Computed values

| Crystal | Symmetry | System | experimental value | Functional | Remark | Result |
|---|---|---|---|---|---|---|
| HfSnTe4 | I-4, tetragonal | ε_biax = +2.4% in the (001) plane | - | optB88-vdW | - | hole mass (harmonic mean over directions) 0.533 m_e |
| In3GaTe2Se2 | - | ultrathin sheet, uniaxial strain εyy = +1%, y in-plane and ⊥ shortest lattice vector | - | PBEsol | - | transverse strain in the plane -0.253 % |
| Zn6SSe4Te | P3m1 | - | - | PBEsol | - | volume 22.8 Å³/atom |
| brookite TiO2 | Pbca | -1% uniaxial strain along [001] | unstrained TiO2 (anatase, I41/amd): hole mass = 0.8 m_e (298 K) | LDA | - | hole mass (harmonic mean over directions) 1.474 m_e |
| lanthanum monoxide | Fm-3m, cubic | - | - | WC | without LO-TO splitting | top optical phonon 347 cm-1 |
| TiMo3Se4Te4 | P3m1, trigonal | - | - | SCAN | - | density of states within about 0.4 eV of the Fermi level 0.291 states/eV per atom |
| HfSSe | - | sheet | - | PBEsol | - | lattice constant a 3.666 Å; mean distance to the nearest neighbour 2.577 Å; height between the outermost atoms 3.013 Å; shortest distance from Hf to its first shell of neighbours 2.533 Å; longest distance from Hf to its first shell of neighbours 2.666 Å |
| Ti4C3 | R3m, rhombohedral | +2% strain applied along the [0001] axis | - | GFN1-xTB (tight binding) | - | energy relative to the unstrained cell 4.127 meV/atom; uniaxial stress, positive in tension 5.842 GPa |
| TiTaHfCo9 | P4mm, tetragonal | - | - | PBEsol | - | density of states within about 0.4 eV of the Fermi level 1.277 states/eV per atom; spin polarisation near the Fermi level -9.15 %; largest spin moment on one atom 0.444 μB |
| PZT 50/50 | P4/mmm, tetragonal | - | - | PBE | - | density 7.912 g/cm³; mean distance to the nearest neighbour 2.162 Å; lattice constant a 4.100 Å; lattice constant c 8.111 Å; mean distance from the Zr site to its 6 nearest neighbours 2.078 Å |
| Al2Cu | P-3m1 | +2% biaxial strain in the (0001) plane | - | PBEsol | doubtful | mean Fermi velocity 9.979 10⁵ m/s; energy relative to the unstrained cell 6.763 meV/atom |
| ZrGe4SiN8 | R3m, rhombohedral | - | - | LDA | - | hole mass (harmonic mean over directions) 0.788 m_e |
| CoPd2Ni3 | Amm2, orthorhombic | - | - | PBE | - | lattice constant a 3.752 Å; lattice constant b 3.748 Å; lattice constant c 10.66 Å; density 9.920 g/cm³; mean distance to the nearest neighbour 2.507 Å; shortest distance from Pd to its first shell of neighbours 2.641 Å |
| SrZrO2Te | P4/mmm, tetragonal | - | - | r²SCANh | - | calculated band gap 2.75 eV |
| SnGeSi2O8 | C2, monoclinic | -1.6% strain applied along the [100] axis | - | SevenNet-0 (machine-learned potential) | - | volume 16.1 Å³/atom |
| GdPtHgZn | F-43m, cubic | - | - | PET-OMat-S (machine-learned potential) | - | lowest optical phonon at the zone centre (negative if imaginary) 36.42 cm⁻¹ |
| alpha-BeI2 | Ibam | - | volume = 34.29 Å³/atom (diffraction) | PBE+D3(BJ) | - | volume 33.4 Å³/atom |
| Cd2SnCuO4 | P4mm, tetragonal | - | - | PBE+D3 | - | volume 14.8 Å³/atom |
| Cu | Fm-3m | - | bulk modulus = 142 GPa (fcc) | PBE | - | bulk modulus 139 GPa |
| Cd2MnSeTe2 | Imm2 | -3% biaxial strain in the (001) plane, other dimensions held | - | PBEsol | doubtful: the gap is so narrow that the bands may be inverted | hole mass (harmonic mean over directions) 0.137 m_e |
| Tl2BiSbTe4 | C2/m, monoclinic | +1.5% strain applied along the [100] axis | - | PBE | - | volume 35.5 Å³/atom |
| SnSi4C5 | R3m, rhombohedral | - | - | PET-MAD-S 1.6+D3(BJ) (machine-learned potential) | - | bulk modulus 199 GPa |
| ThZn2 | P6/mmm, hexagonal | sheared by +1.2% between the [1-100] and [11-20] axes | - | rev-vdW-DF2 | - | density of states within about 0.2 eV of the Fermi level 1.110 states/eV per atom |
| Au3InBi | P2/m | -3% biaxial strain in the (001) plane | - | PBEsol | - | longest distance from Au to its first shell of neighbours 3.699 Å; strain normal to the (001) plane 5.134 % |